Calculations on Fe6BSi2 in P-62m (+1.5% biaxial strain in the (0001) plane) with PET-OMat-S (machine-learned potential) yield a cell volume per atom of 10.8 Å3/atom.
Calculations on Ni2N in Pbcn with r²SCAN yield a cell volume per atom of 9.4 Å3/atom.
With LDA, we obtain for CaRuC in P4/nmm (at 1.5 GPa) a calculated VBM–CBM gap of 0.00 eV.
Calculations on Mn3AgAl4 in Pmmm with PET-OMat-S (machine-learned potential) yield a cell volume per atom of 13.9 Å3/atom.
With r²SCAN, we obtain for Pd4Cd3Ag2 in Immm an a-axis lattice constant of 3.952 Å, a cell length b of 8.669 Å, a lattice constant c of 8.887 Å, a theoretical density of 10.67 g/cm3 and an average nearest-neighbor distance of 2.838 Å.
With HSE06, we obtain for InAl5P2As4 in P3m1 (-1% biaxial strain in the (0001) plane) an a-axis lattice constant of 3.970 Å, a lattice constant c of 19.80 Å, a theoretical density of 3.756 g/cm3, an average nearest-neighbor distance of 2.422 Å, a min. Al–1NN distance of 2.371 Å and a largest Al–ligand distance in the first coordination shell of 2.455 Å.
With r²SCAN, we obtain for SnGePb4 in P-3m1 (at 3 GPa) an a-axis lattice constant of 4.551 Å, a lattice constant c of 23.21 Å, a theoretical density of 8.137 g/cm3, an average nearest-neighbor distance of 2.795 Å, a min. Pb–1NN distance of 2.698 Å and a largest Pb–ligand distance in the first coordination shell of 2.903 Å.
With rSCAN, we obtain for Cs3H2F in Cmcm a conduction-band effective mass of 0.65 m0.
Calculations on NaAgI6 in P-1 with LC-ωPBE (remark: doubtful: it relaxed to a cell whose proportions differ from the given one's by over 8%) yield a cell volume per atom of 48.3 Å3/atom.
With SOGGA11, we obtain for C6Cl2P2S4 in P2_1/c a calculated lowest direct bandgap of 0.724 eV.
With TM, we obtain for Sc4P3S in Cmmm (+1.6% biaxial strain in the (100) plane) a near-Fermi-level density of states (DOS, window half-width ≈ 0.2 eV) of 0.224 states/eV per atom.
Calculations on Ba4Zn2Al in R-3m with LDA (VWN) yield a near-Fermi-level density of states (DOS, window half-width ≈ 0.2 eV) of 0.972 states/eV per atom.
Calculations on Y2Ni8SiGe in Immm (+1% biaxial strain in the (001) plane) with r²SCAN yield an a-axis lattice constant of 5.069 Å, a cell length b of 7.968 Å, a lattice constant c of 8.137 Å, a theoretical density of 7.559 g/cm3, an average nearest-neighbor distance of 2.433 Å and a min. Ni–1NN distance of 2.360 Å.
Calculations on MoW6 in C2/m with WC yield a near-Fermi-level density of states (DOS, window half-width ≈ 0.2 eV) of 0.489 states/eV per atom.
With DSH, we obtain for WMoAs2Br2 in P3m1 (+2% biaxial strain in the (0001) plane, other dimensions held) a calculated lowest direct bandgap of 1.298 eV.
With rev-vdW-DF2, we obtain for Bi2Te3 in C2/m (remark: doubtful: it relaxed to a cell whose proportions differ from the given one's by over 8%) a bulk modulus B of 27 GPa. In the lab, Bi2Te3 (R-3m) shows a bulk modulus of 37.4 GPa (at room temperature).